Calculated properties

1. CdBeSeTe (P-4m2, #115): PBEsol volume 25 Å³ per atom
2. C10H8N2S2 (P21/c), at 0.5 GPa: HSE06+D3 volume 10 Å³ per atom [experiment: C10H8N2S2 (P21/c) at ambient pressure: volume 10.94 Å³/atom (153 K, diffraction)]
3. YGe2 (I41/amd), -1% biaxial strain in the (001) plane: PBEsol volume 21 Å³ per atom
4. PbGe3O8 (C2/m, #12), ε_[010] = -0.8%, uniaxial: PET-OMat-S+D3(BJ) (machine-learned potential) volume 11 Å³ per atom
5. In2Pd12ZrHf (I4/mmm, #139): PBEsol volume 16 Å³ per atom
6. C2ClNO (P-1, #2), under 0.5 GPa pressure: HSE06+D3 volume 18 Å³ per atom
7. InCr2VB4 (Pmmm, #47): r²SCAN+rVV10 volume 10 Å³ per atom
8. TiCrN (P4/nmm): SevenNet-l3i5 (machine-learned potential) volume 10 Å³ per atom
9. alpha-titanium(III) oxide, ε_[1-100] = +1.5%, uniaxial: PET-OMat-S (machine-learned potential) volume 11 Å³ per atom [experiment: unstrained Ti2O3 (R-3c): volume 10.53 Å³/atom (diffraction)]
10. Sn2NiCu4Ag (Pmm2, #25), ε_[010] = -3%, uniaxial: r2SCAN volume 14 Å³ per atom
11. vacancy-ordered double perovskite Rb2SeBr6: PBEsol volume 32 Å³ per atom
12. In2Sc2BN5 (R3m, #160), under 20 GPa pressure: PBEsol volume 10 Å³ per atom